Task: estimate the HSE result for TiIr in Pm-3m.
Answer: E_f -0.85 eV/atom

Task: estimate the GGA-PBEsol result for Al₂CTe in No. 122.
Answer: directionally averaged hole effective mass (harmonic mean) 0.407 m0, arithmetic mean of the Voigt and Reuss shear moduli 52.94 GPa, E_Hill 133.8 GPa, stiffness matrix element C11 152.1 GPa and stiffness matrix element C12 55.72 GPa

Task: estimate the mBEEF result for LiF in P63/mmc.
Answer: mean atomic volume 9.2 Å³/atom
Experimentally, LiF (Fm-3m) has a volume of 8.17 Å³/atom (diffraction).

Task: estimate the GGA-PBEsol result for Au2InSi3 in P-4m2.
Answer: E_f 0.11 eV/atom

Q: What does HSE give for NaAu2AlF6 in R-3?
A: The electron effective mass m* is 0.53 m0.

Task: estimate the PET-OMat-S+D3(BJ) (machine-learned potential) result for Zn2SiO4 in I-42m (remark: without LO-TO splitting).
Answer: maximum zone-center phonon frequency (no LO-TO splitting) 883 1/cm

Q: What does r²SCAN give for Cs4Ag2TaNbSe8 in F222?
A: The directionally averaged hole effective mass (harmonic mean) is 1.471 m0, the arithmetic mean of the Voigt and Reuss shear moduli is 6.82 GPa, the E_Hill is 17.73 GPa, the max. Γ phonon freq. (computed cell) is 316.1 1/cm, the mixing energy relative to Cs₂AgNbSe₄ and Cs₂AgTaSe₄ in the Fddd structure is 0.020 meV atom⁻¹ and the Poisson's ratio from the Hill-averaged bulk and shear moduli is 0.300.

Q: What does HSE give for Mg2La2Pd in I4/mmm?
A: The bulk modulus B is 41 GPa.

Q: What does r²SCAN give for MgBeHg2Te4 in I-42m?
A: The directionally averaged hole effective mass (harmonic mean) is 0.199 m0.

Task: estimate the HSE result for Mo in Im-3m (+1% uniaxial strain along [110]).
Answer: theoretical band-gap energy 0.00 eV
Experimentally, unstrained Mo (Im-3m) has a band gap of 0 eV (a metal, no gap).

Task: estimate the MACE-MPA-0 (machine-learned potential) result for HfNb₂C₂ in No. 71.
Answer: softest optical mode frequency at q = 0 (negative if unstable) 119.6 1/cm

Q: What does GGA-PBEsol give for ferroelectric orthorhombic ZrO₂ (+2.4% shear deformation between [001] and [010])?
A: The low-frequency dielectric constant is 26.3.
In experiments on unstrained ZrO2 (phase not stated), the static permittivity is 25 (approximate value).

Q: What does GGA-PBEsol give for TaRu₃Ge₂ in No. 123?
A: The electronic density of states near the Fermi level (within about 0.2 eV) is 0.580 states/eV per atom.

Task: estimate the r²SCAN result for Nb2CrRu in Fm-3m.
Answer: E_f -0.14 eV/atom

Task: estimate the PET-OMAD-S (machine-learned potential) result for AuAsO₄ in No. 15 (remark: doubtful: it relaxed to a cell whose proportions differ from the given one's by over 8%; without LO-TO splitting).
Answer: maximum zone-center phonon frequency (no LO-TO splitting) 820 1/cm

Q: What does HISS+SOC give for MgSb₂O₆ in No. 12?
A: The theoretical band-gap energy is 4.57 eV.
Experimentally, MgSb2O6 (P42/mnm) has a band gap of 4.05 eV (powder, UV-vis diffuse reflectance).

Task: estimate the GAM result for HfTaAg in No. 129.
Answer: mean atomic volume 19.5 Å³/atom

Q: What does SevenNet-l3i5 (machine-learned potential) give for EuFeGe₃ in No. 107?
A: The E_f is -0.44 eV/atom.

Q: What does SevenNet-l3i5 (machine-learned potential) give for NbTiGe in No. 139?
A: The arithmetic mean of the Voigt and Reuss shear moduli is 55.95 GPa, the E_Hill is 151.5 GPa, the stiffness matrix element C11 is 199.6 GPa, the stiffness matrix element C12 is 151.3 GPa, the stiffness matrix element C13 is 153.1 GPa and the stiffness matrix element C33 is 260.4 GPa.

Task: estimate the r2SCAN+D3(BJ)+SOC result for ordered Sr₀.₅Ba₀.₅ in No. 221.
Answer: electronic density of states near the Fermi level (within about 0.2 eV) 1.429 states/eV per atom and average Fermi velocity 2.574 10⁵ m/s

Q: What does GW (G0W0 from PBEsol) give for CdHgZn₂Te₄ in No. 82?
A: The theoretical lowest direct band-gap energy E_dir is 1.186 eV.

Task: estimate the r2SCAN+rVV10 result for PdAl in No. 221 (with the lattice vectors of PdCu).
Answer: electronic density of states near the Fermi level (within about 0.2 eV) 0.282 states/eV per atom, average Fermi velocity 10.68 10⁵ m/s, ħω_p (directional average) 8.573 eV and orientation-averaged ρλ product 7.710 10⁻¹⁶ Ω m²

Q: What does GGA-PBEsol give for AuPd₂In in No. 123?
A: The mean atomic volume is 16.2 Å³/atom.

Q: What does GGA-PBEsol give for Pb₄CaTe₅ in No. 139?
A: The mean atomic volume is 33.1 Å³/atom.

Task: estimate the GGA-PBEsol result for Co2AlSi in Fm-3m (-0.8% biaxial strain in the (110) plane).
Answer: electronic density of states near the Fermi level (within about 0.2 eV) 0.376 states/eV per atom, average Fermi velocity 4.734 10⁵ m/s, spin polarization near the Fermi level 32.28 %, largest single-site spin moment (m_max) 0.589 Bohr magnetons, energy difference ΔE with respect to the unstrained lattice 1.898 meV atom⁻¹ and mean in-plane stress (negative in compression) -3.549 GPa

Q: What does HSE give for Mg3PdGa2Al3 in P-62m?
A: The E_f is -0.36 eV/atom.

Task: estimate the HSE result for TaRu₅ in No. 189.
Answer: electronic density of states near the Fermi level (within about 0.2 eV) 0.779 states/eV per atom

Task: estimate the HSE result for Mg₄SnSe₂Te₃ in No. 160 (biaxially strained by -2% in the (0001) plane).
Answer: theoretical lowest direct band-gap energy E_dir 1.708 eV

Task: estimate the optB88-vdW result for LaPtBiO₆ in No. 149 (remark: doubtful: it includes the strain energy of another functional's geometry).
Answer: E_f -1.78 eV/atom

Task: estimate the PET-MAD-S 1.6 (machine-learned potential) result for In₄GaP₄As in No. 44.
Answer: bulk modulus B 65 GPa

Task: estimate the GGA-PBEsol result for Rb₂BeO₂ in No. 139 (with the lattice vectors of K₂BeO₂).
Answer: theoretical band-gap energy 2.89 eV

Q: What does r²SCAN give for In₃Ga₄PAs₆ in No. 8?
A: The theoretical band-gap energy is 0.54 eV.